Crystal	Space group	System	Method	Result	measured
Zr₂S	P6₃/mmc	-	r²SCAN+rVV10	formation energy from the elements -1.25 eV/atom	-
ordered RbMg₀.₅Zn₀.₅F₃	P4/mmm	-	DD-r²SCANH with spin-orbit coupling	DD-r²SCANH direct–fundamental gap difference E_g,dir − E_g 1.12 eV	-
Sr2Si5N8	Pnma	-	r2SCAN	atomic volume 12.1 Å^3/atom	-
Mg₇Zn₁₀As₂Te₁₄	Fmm2	-	r2SCAN	B_0 43 GPa	-
CdBe₄Te₅	Pmn2₁	-	r2SCAN	atomic volume 24.8 Å^3/atom	-
Ge₂Ru₃O₁₀	Cmmm	-	r2SCAN	formation energy from the elements -1.41 eV/atom	-
CaCdSe2	P3m1	-	r²SCAN+rVV10	atomic volume 27.6 Å^3/atom	-
Cs16Ag7In8RhCl48	Fm-3m	-	HSEsol	computed E_gap 1.36 eV	-
Ca₂(SO₄)S	Pbcm	-	r2SCAN	formation energy from the elements -2.27 eV/atom	-
Tl₂ThF₆	P6̄2m	-	HSE06	computed minimum vertical gap between the valence and conduction bands 4.71 eV; computed E_g (with SOC) 4.55 eV	-
Cu₃Hg₂I₇	C222₁	-	HSE06 with spin-orbit coupling	computed E_gap 1.34 eV	-
NdPa₄O₁₀	R3̄m	neutral missing oxygen atom (VO), O-rich	r2SCAN	E_f 6.21 eV	-
Ra2CdO3	Immm	-	HSE06	computed E_gap 1.58 eV	-
Sr₁₀Ca₂Ga₄Al₁₀O₃₂Te	I4̄	aluminum-site beryllium (BeAl)	derived from HSE06, and from the study of a defect (r²SCAN, against HSE06's band edges, with one trapped carrier's self-interaction removed)	impurity acceptor level depth, measured from the closest band edge 1.14 eV	-
GdAl23ZrSi5O48	Pm	-	r2SCAN	formation energy from the elements -3.20 eV/atom	-
ordered Ga₀.₂₅Al₀.₇₅N	P6₃mc	-	rev-vdW-DF2	computed E_gap 3.49 eV	Ga0.25Al0.75N (alloy, P63mc): band gap = 5.2 eV (film, doped, 295 K, photoluminescence)
In₇SnGe₇BO₂₈	P1	-	r2SCAN	atomic volume 12.5 Å^3/atom	-
Zr₃Ta₈C₇	P3̄m1	-	r2SCAN	B_0 256 GPa	-
Mg₂Hg₂OF₆	Fd3̄m	-	r2SCAN	net spin moment 0.00 Bohr magnetons per atom	-
titanium dioxide	I4/mmm	-	r²SCAN+U	atomic volume 11.9 Å^3/atom	TiO2 (P42/mnm): volume = 10.41 Å³/atom (diffraction)
Ca₂C₃	C2/m	-	r²SCAN+rVV10	B_0 88 GPa	bulk modulus = 84 GPa (monoclinic C2/m, synchrotron powder XRD on decompression)
TiGeO4	Cmcm	-	r2SCAN	B_0 107 GPa	-
Pr₂TeSe₂	I4̄2d	-	r²SCAN+rVV10	energy relative to competing phases 24 meV atom⁻¹	-
Ca₃BiBO₃	P6₃/mmc	-	HSE06 with spin-orbit coupling	ΔE_g (smallest vertical gap minus band gap, HSE06 with SOC) 0.00 eV; HSE06 energy gap without minus with spin-orbit interaction 0.49 eV	-
Y₇Cu₁₆Sc₈GaTe₃₂	P1	-	HSEsol	net spin moment 0.00 Bohr magnetons per atom	-
TiNb₃SiS₄	I4/mcm	(2 1 0) face	r2SCAN	E_vac − E_F 5.40 eV	-
BiInSe3	R3m	-	HSE06	computed minimum vertical gap between the valence and conduction bands 1.27 eV	-
Sn₁₂Ge₃IrO₃₁F	Fmm2	-	HSE06	atomic volume 11.5 Å^3/atom	-
La₃CoGa₂	P4/mmm	(0 0 1) face	r2SCAN	surface energy 1.00 J m-2	-
Hf₃InPbB₂N	R3m	-	r2SCAN	elastic shear modulus 84 GPa; Young's modulus of elasticity 203 GPa	-
Cd₆Te₅S	Cm	neutral missing cadmium atom (VCd)	r²SCAN+rVV10	change in net spin moment caused by a single vacancy 0.00 μB	-
MgPdTe	F4̄3m	-	r2SCAN	B_0 83 GPa	-